Computed values

PBE+D3(BJ) run on AlB₂N₃ (Amm2), P = 2 GPa finished: V/N = 10.3 Å³ per atom
PET-OMat-S (machine-learned potential) run on KTaO3 (Pm-3m), -4.5% uniaxial strain along [111] finished: V/N = 12.8 Å³ per atom [experimental value: unstrained KTaO3 (Pm-3m): volume = 12.69 Å³/atom (298 K, diffraction)]
PBE run on Cu₂CoSnS₄ (copper cobalt tin sulfide) (Fmm2), uniaxial [001] strain of +3% finished: V/N = 20.2 Å³ per atom [experimental value: unstrained Cu2CoSnS4 (I-42m): volume = 19.63 Å³/atom (diffraction)]
optB88-vdW run on W₂N (tungsten nitride) (P3̄1m) finished: V/N = 12.6 Å³ per atom
PBE+D3(BJ) run on CdSnO₂ (cadmium tin oxide) (P4/nmm), P = 1 GPa finished: V/N = 15.8 Å³ per atom
PBEsol run on ordered SnS₁.₅Te₀.₅ (C2), P = 0.5 GPa finished: V/N = 28.7 Å³ per atom
non-SCC DFTB (tight binding) run on β-Si3N4 (P63/m), +1.5% uniaxial strain along [0001] finished: V/N = 10.5 Å³ per atom [experimental value: unstrained Si3N4 (P63/m): volume = 10.39 Å³/atom (200 K, diffraction)]
PET-OMat-S (machine-learned potential) run on GeSb₂Te₄ (R3̄m), biaxial ε∥ = +1.2%, (0001) plane finished: V/N = 30.2 Å³ per atom
GFN1-xTB (tight binding) run on In₆AlP₅As₂ (R3m), biaxial ε∥ = -1.5%, (0001) plane finished: V/N = 25.5 Å³ per atom
PBE+D3(BJ) run on SbTaP2I2 (P-6m2) finished: V/N = 26.6 Å³ per atom
MACE-MPA-0 (machine-learned potential) run on LuNbO₄ (lutetium niobium oxide) (Pmc2₁) finished: V/N = 12.2 Å³ per atom
PBE+D3(BJ)-ATM run on zinc-blende AlN finished: V/N = 10.5 Å³ per atom [experimental value: AlN (P63mc): volume = 10.43 Å³/atom (diffraction)]
MACE-MPA-0 (machine-learned potential) run on NiCoPd intermetallic (I4mm) finished: V/N = 12.6 Å³ per atom
PBE run on TiVCSn (Pmm2), P = 10 GPa finished: V/N = 16.0 Å³ per atom
PBEsol run on IrNi₂RuSi₄ (iridium nickel ruthenium silicide) (Pm), P = 6 GPa finished: V/N = 12.4 Å³ per atom
PBE+U run on V₄Co₃AgO₁₂ (vanadium cobalt silver oxide) (C2/m) finished: V/N = 10.3 Å³ per atom
PET-OMat-S (machine-learned potential) run on RuCo₅Ni intermetallic (Cm), uniaxial [010] strain of -2.4% finished: V/N = 11.2 Å³ per atom
LDA run on LuTaO4 (P-4m2) finished: V/N = 10.7 Å³ per atom [experimental value: LuTaO4 (P2/c): volume = 11.92 Å³/atom (diffraction)]
PBE+D3(BJ) run on BiScTa2Se8 (P2) finished: V/N = 24.4 Å³ per atom
vdW-DF-C09 run on Hf₅AlSiC₃ (R3m) finished: V/N = 15.2 Å³ per atom
PET-MAD-S 1.6 (machine-learned potential) run on ordered Hf₀.₂₅Ti₀.₇₅O₂ (P2/m) finished: V/N = 10.9 Å³ per atom
PBEsol+D3(BJ) run on zinc-blende ZnTe, biaxial ε∥ = -2%, (110) plane finished: V/N = 26.1 Å³ per atom [experimental value: unstrained ZnTe (F-43m): volume = 28.08 Å³/atom (diffraction)]
PBEsol run on RbBr₃ (rubidium bromide) (I4/mmm) finished: V/N = 31.9 Å³ per atom
rigid-ion Morse (force field) run on 2H-CuAlO₂ (P6₃/mmc), biaxial ε∥ = -2%, (0001) plane finished: V/N = 9.5 Å³ per atom [experimental value: unstrained CuAlO2 (P63/mmc): volume = 9.99 Å³/atom (diffraction)]